DFT results

PET-OMat-S (machine-learned potential) run on Mg2GeO4 (Fddd) finished: shear modulus (Hill average) = 52.72 GPa, Young's modulus (Hill average) = 135.7 GPa, energy relative to the Fd-3m structure = 96.28 meV/atom, Poisson's ratio (Hill average) = 0.287, longitudinal speed of sound in a polycrystal = 6.794 km/s, transverse speed of sound in a polycrystal = 3.716 km/s [observed: Mg2GeO4 (Pnma): longitudinal speed of sound = 7.4 km/s (polycrystal, 98.3% dense, 293 K, ultrasonic); Mg2GeO4 (olivine structure, Pnma): transverse speed of sound = 4.16 km/s (polycrystal, bulk density 4.038 g/cm3); Mg2GeO4 (spinel, Fd-3m): shear modulus = 110 GPa (single crystal, 298 K)]